HSE predicts that Pd(IO3)2 [#61] has a calculated smallest valence-to-conduction band separation at the same k-point of 3.22 eV. PET-MAD, harmonic, on a structure that the potential relaxed and DFT didn't predicts that scheelite SrWO4 (remark: without LO-TO splitting) has a highest-frequency Γ mode without LO–TO splitting of 929 cm-1. When it is measured, the highest zone-centre phonon is 921 cm⁻¹ (room-temperature Raman scattering). GGA-PBE predicts that wurtzite-derived BeSiN2 has an E_f of -1.2 eV atom⁻¹. B3LYP gives Sc3CrO6 [#148] a spin moment of chromium of 2.48 μB. optB88-vdW predicts that alpha-BeCl2 [#72] has a calculated smallest valence-to-conduction band separation at the same k-point of 6.63 eV. HSEsol gives wurtzite BeO [P63mc] an E_f of -2.9 eV atom⁻¹. In experiments on it, the formation enthalpy is -598.7 kJ/mol (bromellite, 298 K). GGA-PBEsol gives PbHfO3 [Pbam] an ion-clamped dielectric constant of 6.17. optB88-vdW predicts that orthoferrite SmFeO3 (remark: in its own antiferromagnetic order; 4f moments left out) has a total magnetic moment per atom of 0.0 μB per atom. Measurements on SmFeO3 (Pnma) find a saturation moment per atom of 0.0082 μB (orthoferrite, in a saturating field, weak ferromagnetic moment of canted antiferromagnet).